LiBeN in P2$_{1}$/c, No. 14
functional: r2SCAN
mean atomic volume: 8.2 Å^3/atom
measured: volume = 8.58 Å³/atom (diffraction)

Li$_{2}$CrH$_{6}$ in P$\bar{6}$2m, No. 189
functional: r2SCAN
mean atomic volume: 6.4 Å^3/atom

Fe$_{2}$CoPd in Fm$\bar{3}$m, No. 225
functional: r2SCAN
mean atomic volume: 12.8 Å^3/atom

RbSrCaCl$_{5}$ in Ima2, No. 46
functional: r2SCAN+rVV10
mean atomic volume: 26.7 Å^3/atom

LuBe$_{2}$C$_{2}$ in P$\bar{3}$m1, No. 164
functional: r2SCAN
mean atomic volume: 9.9 Å^3/atom

CsK$_{3}$F$_{4}$ in I$\bar{4}$3m, No. 217
functional: HSE06
mean atomic volume: 21.5 Å^3/atom

LiFeF$_{6}$ in P4$_{2}$nm, No. 102
functional: r2SCAN+U
mean atomic volume: 11.5 Å^3/atom

LaBiFe$_{2}$O$_{6}$ in Cm, No. 8
functional: r2SCAN
mean atomic volume: 12.4 Å^3/atom